InAl2N2As (Imm2)
functional: DFT-PBEsol
D_calc: 4.998 g/cm^3
average nearest-neighbor distance: 2.064 Å
cell parameter a: 3.110 Å
b-axis lattice constant: 11.58 Å
lattice parameter c: 5.013 Å
average N-site bond length (4 nearest neighbors): 1.991 Å

In3Cu5O4 (C2/m)
functional: MACE-MPA-0 (machine-learned potential)
remark: without LO-TO splitting
highest optical phonon frequency at Γ: 652 cm⁻¹

KMo2AgC2 (P-6m2), +0.75% uniaxial strain along [0001]
functional: RPBE
volume per atom: 16.3 A^3/atom

NbSi2 (Cmcm, no. 63)
functional: r2SCAN+SOC
calculated E_g: 0.00 eV
lab value: NbSi2 (phase not stated): band gap = 0 eV (metallic, no gap)

KAs4O6Br (P6/mmm, no. 191)
functional: DFT-PBE
formation energy from the elements: -1.30 eV per atom

PbNb2O6 (R3, no. 146), -0.5% (0001) biaxial strain
functional: DFT-r2SCAN
volume per atom: 13.8 A^3/atom
lab value: unstrained PbNb2O6 (R3m): volume = 13.62 Å³/atom (diffraction)

Ta2VAl9 (Fmmm, no. 69)
functional: DFT-PBE
D_calc: 5.804 g/cm^3
average nearest-neighbor distance: 2.688 Å
cell parameter a: 5.426 Å
b-axis lattice constant: 8.504 Å
lattice parameter c: 16.26 Å
average V-site bond length (12 nearest neighbors): 2.799 Å

CsRbSnF6 (P3m1, no. 156)
functional: HSE06@PBE
calculated E_g: 7.82 eV

SiGe (P63/mmc)
functional: DFT-r2SCAN
mean density of states in a window of roughly ±0.2 eV centred on E_F: 0.340 states/eV per atom

YGa3N4 (Pc, no. 7)
functional: GLLB-SC
calculated E_g: 3.05 eV

Cs2Pb2Cl3IBr2 (Pmm2, no. 25), +2% (001) biaxial strain
functional: DFT-PBEsol
maximum first-shell bond length around lead: 3.122 Å
strain along the (001) plane normal: -0.687 %

GePb3C3Sn (Pm), +1% biaxial strain in the (100) plane
functional: MACE-MPA-0 (machine-learned potential)
elastic strain energy: 1.817 meV/atom
average in-plane stress (tensile positive): 1.357 GPa

Al3GaSb2As2 (Fmm2, no. 42), -0.8% (001) biaxial strain
functional: HSE06@PBE
calculated minimum direct energy gap: 1.093 eV

Mn2AuSi (P4/mmm, no. 123)
functional: DFT-PBE
mean density of states in a window of roughly ±0.4 eV centred on E_F: 0.673 states/eV per atom
highest spin moment of any atom: 2.407 μ_B

InCuO (C2/c, no. 15), at a pressure of 10 GPa
functional: SCAN
remark: doubtful: the average over energy may be far from the value at the Fermi level itself, and can even change the other way
mean density of states in a window of roughly ±0.4 eV centred on E_F: 0.171 states/eV per atom

Sn2SSe, ultrathin sheet
functional: HSE03
remark: doubtful: the k-points may have missed a band edge, or a crossing of bands
valence band maximum below the vacuum level: 4.43 eV

Ge3SiO8 (R-3, no. 148), -3% (10-10) biaxial strain
functional: HSE06@PBE
calculated E_g: 4.05 eV

Sr2NbZrO6 (P4/mmm), at 15 GPa
functional: LAK
calculated E_g: 0.00 eV

SnGeO4 (Cmmm, no. 65)
functional: DFT-HSE06
calculated E_g: 2.02 eV

HfWO4 (P2_1/c, no. 14), +0.5% axial strain in the [010] direction
functional: DFT-PBE
volume per atom: 12.2 A^3/atom

In2GaNAs2 (P3m1, no. 156)
functional: DFT-HSE06
calculated E_g: 0.00 eV

WCrCN (I-4m2, no. 119), at a pressure of 4 GPa
functional: DFT-PBEsol
magnetic moment per atom: 0.46 μB per atom

h-BN (P63/mmc)
functional: vdW-DF2
volume per atom: 9.5 A^3/atom
lab value: volume = 9.04 Å³/atom (diffraction)

Pb2CoHgO4 (P4/mmm)
functional: rVV10
volume per atom: 17.1 A^3/atom

SiO2 (Fd-3m), +3.6% uniaxial strain along [001]
functional: PBE+D3(BJ)
remark: doubtful
harmonic mean of the directional hole effective masses: 1.401 m_e

In3Li5O4 (C2/m, no. 12)
functional: DFT-PBE
volume per atom: 14.0 A^3/atom

In2SeS (R3m, no. 160)
functional: PBE+D3
frequency of the lowest Γ-point optical mode (negative values denote imaginary frequencies): 42.74 cm⁻¹

ZrNiSi4 (R-3m)
functional: PET-OMat-S (machine-learned potential)
frequency of the lowest Γ-point optical mode (negative values denote imaginary frequencies): 125.4 cm⁻¹

Sr2BiNbO6 (Amm2, no. 38)
functional: DFT-PBEsol
volume per atom: 22.9 A^3/atom

Co2Pt2SiGe (Pm, no. 6)
functional: vdW-DF-cx
remark: doubtful: it includes the strain energy of another functional's geometry
formation energy from the elements: -0.39 eV per atom

B2NP (R3m, no. 160)
functional: MACE-MPA-0 (machine-learned potential)
B_0: 218 GPa

NiCuAl4 (Cmmm, no. 65)
functional: revPBE
calculated E_g: 0.00 eV